DFT results

- TaTiSi [I4/mmm, tetragonal]: MACE-MPA-0 (machine-learned potential) B_0 176 GPa
- SrTe2 [C2/c, monoclinic]: HSE06 average first-shell bond length around the Te site 2.825 Å
- Ba2Zn2SiIn [P-6m2, hexagonal]: r2SCAN lowest optical-branch frequency at the BZ center (negative for an imaginary mode) 51.67 1/cm
- Li4HgN2 [R-3m, rhombohedral]: SevenNet-0 (machine-learned potential) lowest optical-branch frequency at the BZ center (negative for an imaginary mode) 160.7 1/cm
- Mg3BN3 [P4/mmm, tetragonal], -2% (001) biaxial strain: r2SCAN (remark: doubtful: two programs disagree under PBEsol) c-axis lattice thermal conductivity at 300 K 18.04 W/(m·K)
- AuZn2AlTe4 [I-42m], on the lattice of AgZn2AlTe4: r2SCAN average nearest-neighbour interatomic distance 2.662 Å, average nearest-neighbor distance at the 4-coordinate Au site 2.746 Å
- SrZrP2O8 [C2/m, monoclinic]: TM (remark: doubtful) reciprocal of the direction-averaged inverse hole effective mass 5.265 m₀
- VSe2 [P6_3/mmc, hexagonal], constrained to the VS2 lattice: HSE06+D3(BJ) (remark: without LO-TO splitting) top zone-centre optical mode 418 1/cm
- InAl3Sb4 [Pmm2, orthorhombic], uniaxial strain ε = -1.6% along [100]: r2SCAN low-frequency dielectric constant 12.6
- LaInS2 [Pmma]: MACE-MPA-0 (machine-learned potential) lowest optical-branch frequency at the BZ center (negative for an imaginary mode) -94.69 1/cm
- Pt7Mg [Fm-3m, cubic]: optB86b-vdW (remark: doubtful) DOS within ~0.2 eV of E_F 1.063 states/eV per atom
- Bi2S3 [R-3c, rhombohedral], uniaxial strain ε = +1.6% along [0001]: AM05 (remark: without LO-TO splitting) top zone-centre optical mode 282 1/cm
- NbSe2H [R3m]: PET-MAD-S 1.6+D3(BJ) (machine-learned potential) modulus of rigidity (Hill average) 28.90 GPa, Young's modulus (Voigt–Reuss–Hill average) 71.42 GPa, elastic stiffness constant C11 171.1 GPa, elastic stiffness constant C12 26.63 GPa, elastic stiffness constant C13 11.38 GPa, elastic stiffness constant C33 45.66 GPa
- Ba2PbO4 [Pbam, orthorhombic]: SevenNet-l3i5 (machine-learned potential) volume 18.6 Å³/atom; vs experimental value: Ba2PbO4 (I4/mmm): volume = 17.44 Å³/atom (diffraction)
- AuCu2SiS4 [I-42m]: r2SCAN DOS within ~0.2 eV of E_F 0.663 states/eV per atom
- RhPd5 [P4/mmm, tetragonal], -2% (100) biaxial strain: HSE06 DOS within ~0.2 eV of E_F 1.029 states/eV per atom, strain energy per atom 10.08 meV/atom, mean in-plane stress σ_∥ (positive = tensile) -4.769 GPa